Experiment gives HgIn2Te4 (I-4) a volume of 33.81 Å³/atom (diffraction). HgIn2Te4 (space group I-42m) was studied in r2SCAN, where its mean atomic volume equals 36.0 Å^3/atom.
In the lab, N4Zr3 (I-43d) shows a density of 7.15 g/cm³ (cubic (c-N4Zr3)). Th3P4-type N4Zr3 was studied in r2SCAN, where its density equals 7.03 g cm⁻³, its E_hull (compound itself excluded from the hull) equals 61 meV per atom and its E_coh per atom equals 6.92 eV per atom.
Experimentally, LiAlH4 (P21/c) has a cohesive energy of 1472.7 kJ/mol (standard enthalpy of atomisation at 298 K). Experimentally, LiAlH4 (monoclinic, P21/c) has a density of 0.917 g/cm³. Within r2SCAN, LiAlH4 (space group Pnc2) is found to have a density of 1.26 g cm⁻³ and an E_coh per atom of 2.64 eV per atom.
monoclinic NiO4Zn3 (space group Cm) was studied in r2SCAN+U, where its heat of formation equals -1.51 eV per atom.
Within r2SCAN+U, triclinic CoF9V (space group P1) is found to have a density of 3.36 g cm⁻³ and an E_hull (compound itself excluded from the hull) of 44 meV per atom.
monoclinic BrNbSe (space group C2/m) was studied in r2SCAN, where its density equals 5.44 g cm⁻³, its E_hull (compound itself excluded from the hull) equals 21 meV per atom and its E_coh per atom equals 4.51 eV per atom.
orthorhombic (Cl2)2·H2O (space group Fdd2) was studied in r2SCAN+D4, where its heat of formation equals -0.52 eV per atom.
Measurements on AgBr (Fm-3m) find a band gap of 2.8 eV (probably optical gap). Within HSE06, rock-salt AgBr (space group Fm-3m) is found to have a calculated band-gap energy of 2.04 eV.
orthorhombic N4ThTi2 (space group P212121) was studied in r2SCAN, where its calculated band-gap energy equals 1.95 eV.
Within HSE06, Li2TiN2 (space group P42/nnm) is found to have a mean atomic volume of 9.5 Å^3/atom.
Within r2SCAN, hexagonal GaLaPt (space group P-62m) is found to have a heat of formation of -1.10 eV per atom.
Within r2SCAN+U, trigonal F18Mn5Ni4 (space group P321) is found to have a heat of formation of -2.65 eV per atom.
Within HSE06, orthorhombic AgRb2S4Ta (space group Fddd) is found to have a magnetic moment per atom of 0.00 μB/atom.
Within r2SCAN, PmPd6Bi (space group Fm-3m) is found to have a mean atomic volume of 17.5 Å^3/atom.
Within r2SCAN+rVV10, NaH2IO5 (space group P-1) is found to have a heat of formation of -0.84 eV per atom.
Within r2SCAN, NaAgCO3 (space group C2/m) is found to have a magnetic moment per atom of 0.00 μB/atom.